Simulation summary

With r2SCAN meta-GGA, we obtain for CdZn₃Se₂Te₂ (Cm) (+3.6% biaxial strain in (001), no Poisson relaxation) a calculated direct band gap of 0.862 eV. Calculations on RhTeS₂ (C2/m) (+2.4% biaxial strain in (001), no Poisson relaxation) with PET-OMat-S (machine-learned potential) yield an elastic strain energy of 12.77 meV atom⁻¹ and a mean in-plane stress σ_∥ (positive = tensile) of 3.637 GPa. Calculations on ordered MoGe₀.₅Sn₀.₅ (R-3m) with HSE06 hybrid DFT yield a formation energy from the elements of 0.86 eV/atom. With r2SCAN-L, we obtain for TiGaAl2 (I4/mmm) a formation energy from the elements of -0.41 eV/atom. With PET-OMAD-S (machine-learned potential), we obtain for ordered Cd₀.₈Mg₀.₂Se (I-4m2) a formation energy from the elements of -0.69 eV/atom. Calculations on Ta₅Pt (C2/m) with r2SCAN+D3(BJ) yield a mean atomic volume of 17.2 Å3/atom. Calculations on HfZr₂GeO₈ (C2/m) with HSE06 hybrid DFT yield a calculated band gap of 3.87 eV. With r2SCANh, we obtain for KZnAs (P-6m2) a mean atomic volume of 26.4 Å3/atom. When KZnAs (P63/mmc) is measured, the volume is 26.43 Å³/atom (diffraction). With HSE06 hybrid DFT, we obtain for ScPdP (F-43m) (fixed ScPdAs cell) a calculated direct band gap of 1.202 eV. Calculations on ordered CdSe₀.₂₅S₀.₇₅ (Amm2) with GAM yield a mean atomic volume of 29.4 Å3/atom. Calculations on kesterite Ag₂ZnSiS₄ with r2SCAN+D3(BJ)-ATM yield an ε_∞ (isotropic average) of 5.882, a mean long-wavelength refractive index of 2.425 and a birefringence (n_e − n_o) of -0.075. With r2SCAN meta-GGA, we obtain for Li2AgPSe4 (I-42m) a static k value of 8.5.